DFT results

SnC5Si2 (space group Cm) / GFN1-xTB (tight binding) (remark: doubtful: it relaxed to a cell whose proportions differ from the given one's by over 8%) / volume 11 Å³/atom
ordered Nb0.5Ta0.5W (space group P2/m), -0.8% biaxial strain in the (001) plane / PET-OMat-S (machine-learned potential) / volume 17 Å³/atom
ordered Ba0.5Sr0.5TiO3 (space group P4/mmm), +1.2% biaxial strain in the (100) plane / CHGNet 0.3.0 (machine-learned potential) / volume 13 Å³/atom
FeCoSi (space group P-3m1), +2.4% biaxial strain in the (0001) plane / GGA-PBE / volume 11 Å³/atom
strontium zirconium trioxide (space group P4mm) / MACE-MPA-0 (machine-learned potential) / volume 15 Å³/atom [observed: SrZrO3 (Pnma): volume = 13.79 Å³/atom (diffraction)]
HfZr3Ti2N6 (space group Amm2), -1.5% biaxial strain in the (001) plane / GGA-PBEsol / volume 11 Å³/atom
reidite (zirconium(IV) silicate) / PET-OMat-S (machine-learned potential) / volume 10 Å³/atom [observed: volume = 10.09 Å³/atom (diffraction)]
MnFePt2Ni4 (space group C2/m) / MACE-MPA-0 (machine-learned potential) / volume 13 Å³/atom
Sc3InGaN5 (space group I4mm), +1% uniaxial strain along [001] / GGA-PBE / volume 12 Å³/atom
LuAlSi2O7 (space group C2/c) / SevenNet-l3i5 (machine-learned potential) / volume 11 Å³/atom
tetragonal lead(II) titanate, +1% biaxial strain in the (001) plane / DFT-LDA / volume 12 Å³/atom [observed: unstrained PbTiO3 (P4mm): volume = 12.63 Å³/atom (diffraction)]
B20 PtAl (space group P213), at 2 GPa / r²SCAN / volume 14 Å³/atom
Ni2Au2In3Sn3 (space group P3m1) / SevenNet-l3i5 (machine-learned potential) / volume 22 Å³/atom
FeCoPtNi (space group Pmmm) / DFT-LDA / volume 12 Å³/atom
cadmoselite (cadmium(II) selenide), -0.75% biaxial strain in the (0001) plane / vdW-DF-C09 / volume 28 Å³/atom [observed: unstrained CdSe (P63mc): volume = 28.05 Å³/atom (diffraction)]
wurtzite magnesium telluride (space group P63mc) / DFT-LDA / volume 32 Å³/atom [observed: volume = 32.42 Å³/atom (diffraction)]
Nb5Mn5Si6 (space group P31m) / GGA-PBE / volume 14 Å³/atom
Sr2PbTiO6 (space group I4/m) / GGA-PBEsol / volume 13 Å³/atom
Ba3SnTi2O9 (space group Cmm2) / SevenNet-0+D3(BJ) (machine-learned potential) / volume 14 Å³/atom
ZrMn4Si2 (space group P42/mnm) / GGA-PBE / volume 13 Å³/atom
trizirconium tetranitride (space group I-43d) / DFT-LDA / volume 15 Å³/atom
trigonal trimagnesium diantimonide / PET-OMAD-S (machine-learned potential) / volume 26 Å³/atom [observed: volume = 26.18 Å³/atom (diffraction)]
α-LiGaO2 (space group R-3m) / GGA-PBEsol / volume 9 Å³/atom [observed: LiGaO2 (Pna21): volume = 10.75 Å³/atom (diffraction)]
Nd3NiGaS7 (space group P63) / GGA-PBE / volume 22 Å³/atom
K3Ta2NbO9 (space group P4/mmm) / r2SCAN+D3(BJ)-ATM / volume 13 Å³/atom
Cr2In (space group I4/mmm) / DFT-LDA / volume 14 Å³/atom
elemental sulfur (space group P3121), +2.4% biaxial strain in the (11-20) plane / PET-OMat-S+D3(BJ) (machine-learned potential) / volume 24 Å³/atom [observed: unstrained S (Fddd): volume = 26.15 Å³/atom (293 K, diffraction)]
Sc3CoC4 (space group Immm), -2% uniaxial strain along [100] / PET-OMat-S (machine-learned potential) / volume 11 Å³/atom [observed: unstrained Sc3CoC4 (Immm): volume = 11.11 Å³/atom (293 K, diffraction)]
ordered Ge0.75Si0.25O2 (space group Immm), -2.4% uniaxial strain along [100] / GGA-PBE / volume 9 Å³/atom
ordered In0.5Ga0.5P0.5Sb0.5 (space group P3m1), -2% biaxial strain in the (0001) plane / PET-MAD-S 1.6 (machine-learned potential) / volume 27 Å³/atom
Zn6S5Se (space group P-4m2) / Stillinger-Weber (force field) / volume 20 Å³/atom
Pb2ZrTiO6 (space group P4/mmm) / GGA-PBE / volume 14 Å³/atom